Computed values

Within PET-OMat-S (machine-learned potential), B-Ta2O5 in C2/c is found to have an average volume per atom of 12.4 Å³ per atom. Measurements on Ta2O5 (Pmmm) find a volume of 12.73 Å³/atom (diffraction). Within r²SCAN, trigonal In2PAs in P3m1, no. 156 (+1% (0001) biaxial strain) is found to have an average volume per atom of 27.5 Å³ per atom.